SbSeCl₉ (C2/m, No. 12) by r²SCAN+D4 -> formation energy -0.72 eV per atom
Fe3C (P6322) by DFT (r2SCAN) -> volume 10.2 Å³ per atom; vs lab value: Fe3C (Pnma): volume = 9.69 Å³/atom (280 K, diffraction)
Be2CrO4F2 (P31m) by r²SCAN+rVV10 -> formation energy -2.39 eV per atom
AgCuB₂Se₄ (I4̄, No. 82) by hybrid DFT (HSE06) -> theoretical band gap 2.65 eV